First-principles data

Ag5Al4 in Immm by EAM (force field) -> cell volume per atom 17 Å^3/atom
W5Co in Cmmm, -2.25% uniaxial deformation along [100], cell otherwise fixed by DFT (PBEsol) -> average nearest-neighbour interatomic distance 2.647 angstrom, minimum first-shell distance around Co 2.650 angstrom, maximum first-shell Co–neighbour separation r_max 2.657 angstrom
C4MnNS5 in C2/c, at 2 GPa by DFT-LDA -> m_e* 2.05 m_0
Sc2Co3In in P63/mmc by DFT (PBEsol) -> density of states N(E) averaged over approximately E_F ± 0.4 eV 1.073 states/eV per atom, electron spin polarization in an energy window around E_F -37.42 %, G_Hill 35.77 GPa, E_VRH 98.00 GPa, stiffness matrix element C11 209.5 GPa, stiffness matrix element C12 95.07 GPa
Mg5In in Amm2 by HSEsol -> density of states N(E) averaged over approximately E_F ± 0.2 eV 0.359 states/eV per atom
Ti3Mo4 in I4/mmm by hybrid DFT (HSE06) -> stiffness matrix element C33 274.2 GPa, stiffness matrix element C44 73.37 GPa, Voigt-Reuss-Hill Poisson ratio ν_VRH 0.296, longitudinal sound speed in the polycrystalline material 6.203 km s⁻¹, shear sound speed (polycrystalline) 3.336 km s⁻¹, Debye temperature derived from elastic moduli 441.4 K
Zr4Ir4FeCoNi2Al4 in I-42m by BEEF-vdW -> magnetic moment 0.1 Bohr magnetons per atom
MnCoLi2 in P4/mmm by DFT (PBEsol) -> wavenumber of the lowest-lying optical phonon at the Brillouin zone centre (negative if imaginary) 134.0 cm^-1
ScSiO in R-3m, on the lattice of YSiO by GW (G₀W₀@r2SCAN) -> calculated minimum direct band gap 1.407 eV, optical transition energy (median) 3.838 eV
CuGe4Se5 in Immm by DFT (r2SCAN) -> ρ_calc 6.008 g/cm³, average nearest-neighbour interatomic distance 2.716 angstrom, a 3.884 angstrom, lattice constant b 5.470 angstrom, cell length c 19.49 angstrom, ⟨d⟩ from the Cu site to its 6 NNs 2.695 angstrom
CrRh2Ge in I4/mmm by MS0 -> maximum spin magnetic moment on a single atom 2.607 μB
La2ScAlO6 in R-3 by DFT (PBEsol) -> strong optical absorption onset E_onset at 10 μm⁻¹ 4.698 eV, spectral reflectance at 589 nm 15.98 %, n at 589 nm 2.332, k at 589 nm 0.000, n at 193 nm 2.552, k at 193 nm 1.023
Cu2GeTe3 in Imm2, -0.5% uniaxial strain along [001] by DFT (PBEsol) -> cell volume per atom 26 Å^3/atom
TaNi7 in P-6m2 by LDA (VWN) (remark: doubtful: the average over energy may be far from the value at the Fermi level itself, and can even change the other way) -> density of states N(E) averaged over approximately E_F ± 0.2 eV 1.380 states/eV per atom
Cs4Ca2Cl4IBr3 in Amm2, +1% uniaxial deformation along [010], cell otherwise fixed by DFT-LDA -> m_e* 0.35 m_0
SrCrO2 in P4/mmm by DFT-LDA (remark: not the ground state) -> magnetic moment 0.6 Bohr magnetons per atom
PtN2O2 in R-3m by rev-vdW-DF2 -> m_e* 3.13 m_0
Co2Zn2SnSi in Amm2 by DFT (PBEsol) -> cell volume per atom 15 Å^3/atom
HfPt2Ni in I4/mmm by rev-vdW-DF2 -> ΔE_f -0.9 eV/atom
SbTe2 in C2/m, lattice fixed to that of AsTe2 by WC -> density of states N(E) averaged over approximately E_F ± 0.2 eV 0.444 states/eV per atom
Ti4N3SO in Cm, +1.6% equibiaxial strain in (001), other strain components zero by DFT (r2SCAN) -> average nearest-neighbour interatomic distance 2.063 angstrom, minimum first-shell distance around N 1.987 angstrom, maximum first-shell N–neighbour separation r_max 2.251 angstrom
C7H4BrNS in P21, pressurized to 3 GPa by TASK -> calculated minimum direct band gap 2.777 eV
NaCdI3 in R-3, -1% biaxial strain in the (0001) plane by DFT (PBEsol) -> m_e* 0.25 m_0
Cd5Al2 in I4/mmm, pressurized to 2.5 GPa by DFT (r2SCAN) -> density of states N(E) averaged over approximately E_F ± 0.2 eV 0.268 states/eV per atom
LaY5Bi6 in C2/m by DFT (PBEsol) -> cell volume per atom 31 Å^3/atom
CoSnF6 in I4/m, spins antiparallel between neighbouring (001) planes by DFT (PBEsol) (remark: doubtful: the run may have ended in a false, metastable or unconverged electronic or spin state) -> relative energy (reference: run with ferromagnetic initial moments) -10.89 meV per Co atom
SrVAsO6 in P312 by DFT-LDA (remark: doubtful: it includes the strain energy of another functional's geometry) -> ΔE_f -2.5 eV/atom
Li2HfF6 (lithium hexafluorohafnate) in P-31m, pressurized to 3 GPa by DFT (r2SCAN) -> a 4.866 angstrom, cell length c 4.576 angstrom, ρ_calc 5.420 g/cm³, average nearest-neighbour interatomic distance 1.971 angstrom, minimum first-shell distance around F 1.967 angstrom, maximum first-shell F–neighbour separation r_max 2.004 angstrom [expt.: Li2HfF6 (P-31m) at ambient pressure: a = 4.975, c = 4.645 Å (293 K, diffraction)]
CaSnC2O6 in R-3 by hybrid DFT (HSE06) -> calculated band gap 4.8 eV
UPdSn in P6/mmm by DFT (r2SCAN) -> cell volume per atom 21 Å^3/atom
Fe2Pd2Ni3 in C2/m, (001) plane strained biaxially by +1.6% by PET-OMat-S (machine-learned potential) -> cell volume per atom 13 Å^3/atom
Sc2GaAlN4 in I-4, -3% uniaxial strain along [110] by DFT (r2SCAN) -> calculated minimum direct band gap 3.214 eV